First-principles data

With r²SCAN, we obtain for cubic SnCoFeSc (F-43m, no. 216) a largest atomic moment of 2.32 μB, a magnetisation of 0.00 T, a size of the spin polarisation at Fermi level of 0.0 % and a lead of parallel spins over the best other order of -50 meV per magnetic atom.
With r²SCAN, we obtain for cubic Ru2LuSb (Fm-3m, no. 225) a magnetic moment of 0.0 μB/atom.
With r2SCAN+rVV10, we obtain for tetragonal SnLi (P4/mmm, no. 123) a magnetic moment of 0.0 μB/atom.
Calculations on rhombohedral RaPoO3 (R3c, no. 161) with HSE yield a computed band gap of 3.0 eV.
With r2SCAN+D4, we obtain for cubic ScF3 (Pm-3m, no. 221) a magnetic moment of 0.0 μB/atom.
With r²SCAN, we obtain for Mg2RhPt (Fm-3m) a formation energy of -0.7 eV/atom.
Calculations on TaNb2N5 (Cmc21) with the Wannier-Mott model (on r2SCAN's masses and permittivity) yield a radius of the exciton by the Wannier-Mott model of 21.0 Å and a binding energy of the exciton by the Wannier-Mott model of 0.031 eV.
With GGA-PBEsol, we obtain for V14OsSb (Pm-3m) a magnetic moment of 0.0 μB/atom.
Calculations on hexagonal TaNaSe2 (P63/mmc, no. 194) (carriers: electrons) with PBEsol, with the gap widened to HSE06's yield an electronic permittivity with the gap widened to HSE06's of 10.6 and a static permittivity with the gap widened to HSE06's of 12.3.
With derived from HSE06 and from r2SCAN's bands with HSE06's correction to the gap (with spin-orbit coupling), we obtain for CdBeGeSe4 (I-4) (temperature: 300, carriers: holes, doping: 19) a computed band gap with spin-orbit coupling of 2.66 eV.
Calculations on rhombohedral HgSiF6 (R-3m, no. 166) with r²SCAN yield a magnetic moment of 0.0 μB/atom.
Calculations on triclinic CaCl2O4 (P-1, no. 2) with r2SCAN+rVV10 yield a density of 2.93 g/cm³, an energy above competing phases of 293 meV/atom and a cohesive energy of 3.27 eV/atom. Experimentally, CaCl2O4 (phase not stated) has a density of 2.71 g/cm³ (298 K).
With a learned potential, harmonic, on a structure that the potential relaxed and DFT didn't, we obtain for monoclinic AlI3 (P21/c, no. 14) a lowest optical phonon at Γ (negative if imaginary) by a learned potential of 26 cm⁻¹, a highest phonon at Γ without the LO shift by a learned potential of 427 cm⁻¹, a lowest phonon among the waves that double the cell (negative if imaginary) by a learned potential of 15 cm⁻¹, a most imaginary phonon (negative, or 0 if there is none) by a learned potential of 0 cm⁻¹, a top of the phonon spectrum by a learned potential of 433 cm⁻¹ and a mean phonon frequency by a learned potential of 131 cm⁻¹.
Calculations on orthorhombic Bi8Ni8SI2 (Pmmn, no. 59) with r2SCAN+rVV10 yield a density of 8.87 g/cm³, an energy above competing phases of 11 meV/atom, a cohesive energy of 3.61 eV/atom and a states at Fermi level of 0.47 per eV per atom.
Calculations on hexagonal InMg2B2 (P63/mmc, no. 194) with r²SCAN yield a computed band gap of 0.0 eV.
With r²SCAN, we obtain for cubic GeP4Br4 (F-43m, no. 216) a formation energy of -0.3 eV/atom.
Calculations on trigonal HgCs4TeF4 (P3m1, no. 156) with r²SCAN yield a volume of 29 Å³/atom.
Calculations on orthorhombic NiRaS2 (Cmcm, no. 63) with r2SCAN+rVV10 yield a lattice thermal conductivity in r2SCAN with dispersion forces at 300 K in the worst direction of 2.55 W/(m K), a mean width of the phonons, as a share of their frequency, at 300 K by the Boltzmann equation in r2SCAN of 2.0 %, a ratio of the lattice thermal conductivity in r2SCAN with dispersion forces at 300 K in the best direction to that in the worst of 1.4, a free path beyond which half of the heat is carried at 300 K by the Boltzmann equation in r2SCAN of 22.9 nm, a mean lattice thermal conductivity with one isotope of each element at 300 K by the Boltzmann equation in r2SCAN of 2.96 W/(m K) and a lattice thermal conductivity in its best direction at 300 K by the Boltzmann equation in r2SCAN of 3.57 W/(m K).
With a switching path (energies and Berry phases in r2SCAN+U), we obtain for rhombohedral MnNaF3 (R3c, no. 161) an ideal switching field of 13.9 MV/cm.
Calculations on Li4UO5 (I4/m) with r2SCAN+U yield a computed least direct gap of 2.68 eV.
Calculations on cubic PaB6 (Pm-3m, no. 221) with r²SCAN yield a largest atomic moment of 0.77 μB, a magnetisation of 0.00 T, a size of the spin polarisation at Fermi level of 0.0 % and a lead of parallel spins over the best other order of -31 meV per magnetic atom.
With HSE, we obtain for hexagonal MgCsI3 (P63/mmc, no. 194) a computed least direct gap of 4.18 eV. When it is measured, the band gap is 4.8 eV (CsNiCl3 type, approximate value).
Calculations on orthorhombic BiBa2Sb2 (Immm, no. 71) with GGA-PBEsol yield a resistivity at 300 K of 126 μΩ cm.
Calculations on cubic RuV14As (Pm-3m, no. 221) with PBEsol, quasi-harmonic to first order yield a mean linear thermal expansion at 300 K by PBEsol of 7.9 10⁻⁶/K, a mean linear thermal expansion from 300 to 1000 K by PBEsol of 8.7 10⁻⁶/K, a mean Grüneisen parameter at 300 K by PBEsol of 1.62 and a thermal pressure coefficient at 300 K by PBEsol of 4.88 MPa/K.
Calculations on triclinic Sc3LuCs4O8 (P1, no. 1) with r²SCAN yield a bulk modulus of 46 GPa, a shear modulus of 18 GPa and a Young's modulus of 49 GPa.
With HSE, we obtain for triclinic CsCO2N4 (P-1, no. 2) a computed least direct gap of 2.69 eV.
With an independent-particle absorption spectrum (r2SCAN+rVV10, shifted to HSE06's gap), we obtain for rock-salt ScN (Fm-3m, no. 225) an electronic permittivity by independent particles of 8.78, a long-wave birefringence by independent particles of 0.000, a long-wave refractive index by independent particles of 2.96, a spread of the onset of absorption between polarisations of 0.00 eV and a computed height of the onset of absorption above the band gap of 1.09 eV. Experimentally, it has a refractive index of 2.46. Experimentally, ScN (Fm-3m) has an electronic permittivity of 8.3 (film, spectroscopic ellipsometry).
With r²SCAN, we obtain for Rb2Li2HfSe4 (C222) a volume of 30 Å³/atom.
With r2SCAN+rVV10, we obtain for tetragonal Zn4HgTe5 (I-4, no. 82) a density of 6.24 g/cm³, an energy above competing phases of 3 meV/atom and a cohesive energy of 2.46 eV/atom.
Calculations on HgPSe2S (P-1) with HSE yield a computed least direct gap of 2.02 eV.
With r²SCAN, we obtain for tetragonal IrLiSi4 (I4/mcm, no. 140) an energy above competing phases of 69 meV/atom and a states at Fermi level of 0.06 per eV per atom.
With r²SCAN, we obtain for tetragonal GaLiH4 (I-4, no. 82) a density of 1.58 g/cm³, an energy above competing phases of 23 meV/atom and a cohesive energy of 2.43 eV/atom.